Calculated properties

ordered MgS₀.₅Se₀.₅(112̄0) surface in No. 156, 8.3 Å film by PBE -> electron affinity 3.32 eV
MgO(110) surface, 19.3 Å film by PBE -> electron affinity 2.52 eV; vs experiment: MgO (rocksalt, Fm-3m): electron affinity 0.85 eV (300 K)
r-BN, nanosheet, 2 layers by LDA (remark: doubtful) -> electron affinity 1.67 eV; vs experiment: BN (cubic, F-43m): electron affinity -0.3 eV
zinc-blende AlP in F-43m, (110) surface, 7.7 Å film by HSE06 -> electron affinity 4.17 eV
WZ InAs(112̄0) surface, 4.4 Å film by PBE -> electron affinity 3.50 eV; vs experiment: InAs (F-43m): electron affinity 4.9 eV
Al₃N₂P(100) surface in No. 44, 10.0 Å film by PBE -> electron affinity 3.71 eV
ordered Cd₀.₂₅Zn₀.₇₅O(112̄0) surface in No. 156, 6.6 Å film by r2SCAN -> electron affinity 4.66 eV
TiO₂(101̄1) surface in No. 154, 3.9 Å film by PBEsol -> electron affinity 4.80 eV; vs experiment: TiO2 (rutile, P42/mnm): electron affinity 3.9 eV (approximate)